First-principles data

Calculations on CrB-type NiB (+2.25% shear deformation between [100] and [010]) with AM05 yield a theoretical band gap of 0.00 eV. Experimentally, unstrained NiB (Cmcm) has a band gap of 0 eV (metallic, no gap).
Calculations on BaBiO2I in I4mm with r2SCAN+D4 yield a formation energy of -2.02 eV per atom.
With r²SCAN, we obtain for RbTaF6 in Fm-3m a density of 3.005 g/cm³, a mean distance to the nearest neighbour of 2.020 Å and a lattice constant a of 9.438 Å.
Calculations on BaSr3S4 in P4/mmm with PET-OMat-S (machine-learned potential) yield a lowest optical phonon at the zone centre (negative if imaginary) of 53.42 cm⁻¹, a mean lattice thermal conductivity at 300 K of 4.831 W/(m K), a lattice thermal conductivity across the c axis at 300 K of 5.010 W/(m K), a lattice thermal conductivity along the c axis at 300 K of 4.471 W/(m K) and a mean lattice thermal conductivity at 300 K with a single isotope of each element of 4.851 W/(m K).
With HLE16, we obtain for Li2PbGeS4 in I-42m a mean electronic relative permittivity of 5.588, a long-wavelength refractive index (mean over directions) of 2.364 and a birefringence (extraordinary less ordinary index) of 0.009.
Calculations on ScBrI2 in C2/m (at a pressure of 3 GPa) with rVV10 (remark: without LO-TO splitting) yield a highest zone-center phonon of 267 cm⁻¹.
With r2SCAN+D3(BJ), we obtain for ordered SeIBr0.75Cl0.25 in P1 an electron effective mass of 1.14 electron masses.
Calculations on Cd2SnO4 in Pbam with MACE-MPA-0 (machine-learned potential) yield a lowest optical phonon at the zone centre (negative if imaginary) of 69.14 cm⁻¹.
Calculations on NbRh3 in Pm-3m (-3% biaxial strain parallel to (111)) with PBEsol yield a lowest optical phonon at the zone centre (negative if imaginary) of 145.2 cm⁻¹.
With r²SCAN, we obtain for V2Pd3 in I4/mmm a density of states within about 0.2 eV of the Fermi level of 0.968 states/eV per atom.
Calculations on HfSnPtSeS5 in P1 with BEEF-vdW (remark: doubtful: the cell and its end members may not have kept one structure) yield an energy of mixing from HfSnPtS6 and HfSnPtSe6 in the P312 structure of -2.427 meV/atom.
With PBEsol, we obtain for tetragonal HfO2 a shear modulus (Hill average) of 77.95 GPa, a Young's modulus (Hill average) of 207.8 GPa, an elastic constant C11 of 402.3 GPa, an elastic constant C12 of 244.9 GPa and an elastic constant C13 of 70.80 GPa. Experiment gives HfO2 (P21/c) a shear modulus of 109.2 GPa (powder, sonic resonance at room temperature). Experiment gives HfO2 (monoclinic, P21/c) a Young's modulus of 240 GPa (298 K).
Calculations on PbCd3Se2Te2 in Cm with rev-vdW-DF2 yield a hole mass (harmonic mean over directions) of 0.580 m_e.
With PBEsol, we obtain for ordered Zr0.75Hf0.25Zn in P4/mmm an elastic constant C33 of 154.9 GPa, an elastic constant C44 of 80.49 GPa, a Poisson's ratio (Hill average) of 0.313, a longitudinal speed of sound in a polycrystal of 4.756 km/s, a transverse speed of sound in a polycrystal of 2.480 km/s and an elastic Debye temperature of 317.0 K.
Calculations on Ca2ZnGa in Fm-3m with r²SCAN yield a lowest optical phonon at the zone centre (negative if imaginary) of 73.23 cm⁻¹.
With LDA (VWN)+SOC, we obtain for Y2NiMg in P4/mmm (remark: doubtful) a mean Fermi velocity of 3.698 10⁵ m/s.
With rVV10, we obtain for P3S3O2 in I4/mmm a formation energy of -0.24 eV per atom.
With PET-OMAD-S (machine-learned potential), we obtain for ordered Zn0.5Hg0.5Se0.5Te0.5 in P3m1 (+1.5% biaxial strain parallel to (001)) an energy relative to the unstrained cell of 3.474 meV/atom and a mean in-plane stress, positive in tension of 1.260 GPa.
Calculations on Sn2MgO2Cl2 in C2/m with r2SCAN+rVV10 yield a mean distance from the Mg site to its 2 nearest neighbours of 2.031 Å.
Calculations on CdZn5SSe5 in Cm (+2.4% shear deformation between [001] and [010]) with PBEsol (remark: doubtful) yield a mean electronic relative permittivity of 7.155 and a long-wavelength refractive index (mean over directions) of 2.675.
With PBEsol, we obtain for NbRhPb in F-43m a bulk modulus of 161 GPa.
With PBEsol, we obtain for AgLi2PS4 in I-42m an elastic Debye temperature of 271.9 K.
With HSE06, we obtain for Bi2WO6 in Aea2 a theoretical band gap of 3.31 eV.
With MACE-MPA-0 (machine-learned potential), we obtain for La2Ni3Ge in P-6m2 (+1% biaxial strain parallel to (0001)) a volume of 20.5 Å³ per atom.